Computed values

Formula, Symmetry, Case, Functional, Remark, Result, experimental value
Cd1 O8 Sc4 Zn1, F-43m, "neutral Zn on the Sc site, 28-atom cell, from the pure elements", HSE, doubtful: it includes the strain energy of another functional's geometry, defect formation energy 8.3 eV, -
Al1 Ge4 La2 Ni3, P-4m2, "substitutional Ga impurity at the Ge site (site 1 of 3), 12.5% Ga", r²SCAN, -, a-axis length 4.160 Å; unit cell dimension c 10.21 Å; mean distance between the dopant and its 4 nearest neighbours 2.428 Å; ΔV/V (per-atom volumes) -0.029 %, -
Ga1 Rh1 V2, I4/mmm, "(100) slab, 8.2 Å film", r²SCAN, -, mean density of states in a window of roughly ±0.2 eV centred on EF 0.912 states/eV per atom, -
Bi2 O2 Se1, C2/c, "(100) slab, 8.3 Å film", HSE, -, E_vac − E_VBM 5.0 eV, "Bi2 O2 Se1 (I4/mmm): ionisation energy 5.1 eV (n-type, valence band level)"
MgZrPdCu, F-43m, "(110) surface, 11.3 Å film", r²SCAN+SOC, doubtful: it includes the strain energy of another functional's geometry, E_surf 1.5 J/m^2, -
Mn1 O6 Pd1 Pt1, P312, -, r²SCAN+rVV10, -, directionally averaged hole effective mass (harmonic mean) 2.771 m0; G_Hill 54.14 GPa; Hill-averaged Young's modulus 134.2 GPa; largest local magnetic moment (spin contribution) 2.915 μB; mixing enthalpy with respect to P-31m MnPd2O6 and P-31m MnPt2O6 -4.148 meV/atom; νH 0.239, -
Cs1 Cu2 Np2 Rb1 S6, Amm2, -, r²SCAN, -, net spin moment 0.5 μB per atom, -
Cd2 Mg2 S3 Se2 Zn1, Cm, -, GGA-PBEsol, -, volume per atom 24 Å^3/atom, -
Al3 Pd2 Pt1 Zr3, P-62m, "(10-10) slab, 17.9 Å film", HISS, doubtful: it includes the strain energy of another functional's geometry, E_surf 2.1 J/m^2, -
In5As3S3, Pm, "Cd substituting for In (next to 4 As), 1 in 15", TPSSh, -, theoretical energy gap between occupied and unoccupied states 0.000 eV, -
Fe2 Ni3, C2/m, -, WC, -, mean density of states in a window of roughly ±0.4 eV centred on EF 0.980 states/eV per atom; electron spin polarization in an energy window around EF -54.07 %; largest local magnetic moment (spin contribution) 2.678 μB, -
Ga1 Ti2, I4/mmm, "substitutional W impurity at the Ti site, 1 in 18", MACE-MPA-0 (machine-learned potential), -, substitutional energy 0.6 eV, -
Rb3Tl3Cl2Br4, Cm, -, GGA-PBEsol, -, volume per atom 36 Å^3/atom, -
Cd1 Mg1 S1 Te1, R3m, "(11-20) slab, 10.8 Å film", HISS+SOC, -, theoretical band-gap energy 2.4 eV, -
Ga9 Sr1 Zn3, C2/m, "substitutional Si impurity at the Ga site (site 1 of 5), 11.1% Si", HSE, -, mean density of states in a window of roughly ±0.4 eV centred on EF 0.310 states/eV per atom, -
Fe2 Sn1 Zr1, Fm-3m, -, r²SCAN, doubtful: two programs disagree under PBEsol, R at 589 nm 60.76 %; optical extinction coefficient at a wavelength of 589 nm 3.965, -
Ag2 In1, Cmcm, -, r²SCAN, -, formation enthalpy 0.0 eV/atom, -
Pb3 Se4 Zn1, Pm-3m, -, optB88-vdW, doubtful: it includes the strain energy of another functional's geometry, mixing enthalpy with respect to Fm-3m PbSe and Fm-3m ZnSe 94.61 meV/atom, -
O1 S1 Si1, I212121, -, r²SCAN, -, G_Hill 29.64 GPa; Hill-averaged Young's modulus 69.40 GPa; νH 0.171; polycrystalline longitudinal sound velocity 5.718 km/s; shear sound speed (polycrystalline) 3.603 km/s; Debye temperature from elastic constants 446.7 K, -
Pb5 Se2 Te3, I4/mmm, -, GGA-PBEsol, -, formation enthalpy -0.4 eV/atom, -
Al1 Na1 Se2, I-42d, "substitutional P impurity at the Se site, 1 in 16", r²SCAN, -, theoretical largest Eg near the Fermi energy 2.117 eV; theoretical energy gap between occupied and unoccupied states 1.003 eV, -
Cd1 Hg6 Se1 Te6, Imm2, -, PET-OMat-S+D3(BJ) (machine-learned potential), -, G_Hill 13.21 GPa; Hill-averaged Young's modulus 35.73 GPa; νH 0.352; polycrystalline longitudinal sound velocity 2.779 km/s; shear sound speed (polycrystalline) 1.329 km/s; Debye temperature from elastic constants 137.0 K, -
Au1 Ni1 Pt4, P4/mmm, "(101) slab, 10.7 Å film", WC, -, mean density of states in a window of roughly ±0.2 eV centred on EF 1.389 states/eV per atom; electron spin polarization in an energy window around EF -33.46 %; largest local magnetic moment (spin contribution) 0.953 μB, -
C1 Fe3 Mg1, Pm-3m, "neutral missing Mg atom, 35-atom cell", r²SCAN, -, mean density of states in a window of roughly ±0.4 eV centred on EF 0.753 states/eV per atom; electron spin polarization in an energy window around EF -55.41 %; net spin magnetic moment per cell 50.7 μB; largest local magnetic moment (spin contribution) 2.662 μB, -
BaAu2ZnIn, I-4m2, -, GGA-PBEsol, -, mean density of states in a window of roughly ±0.2 eV centred on EF 0.540 states/eV per atom, -
As1 Ga6 In2 P7, Cm, "neutral missing P atom (site 5 of 5), 32-atom cell, from the pure elements", PET-OMAD-S (machine-learned potential), -, defect formation energy 2.6 eV, -
Ge2 Ni7 Si1, I4/mmm, "(100) slab, 3.6 Å film", GGA-PBEsol, -, E_surf 2.0 J/m^2, -
Hg1 I1 Sb1 Te1, Cm, "(010) slab, 6.4 Å film", r²SCAN, -, theoretical band-gap energy 1.0 eV, -
Al11 Cu1, C2/m, "(100) slab, 7.2 Å film", SevenNet-l3i5 (machine-learned potential), -, E_surf 0.6 J/m^2, -
Mg1 Mo1 O4, Cmcm, -, HSE, -, theoretical largest Eg near the Fermi energy 5.633 eV; theoretical energy gap between occupied and unoccupied states 5.633 eV, "Mg1 Mo1 O4 (C2/m): band gap 4.97 eV (single crystal, optical absorption edge)"
Cs4MgAsP, R3m, -, PET-OMAD-S+D3(BJ) (machine-learned potential), -, bulk modulus B 14 GPa, -
Hf2ZrIrAu2Al3, Amm2, -, r²SCAN, -, volume per atom 18 Å^3/atom, -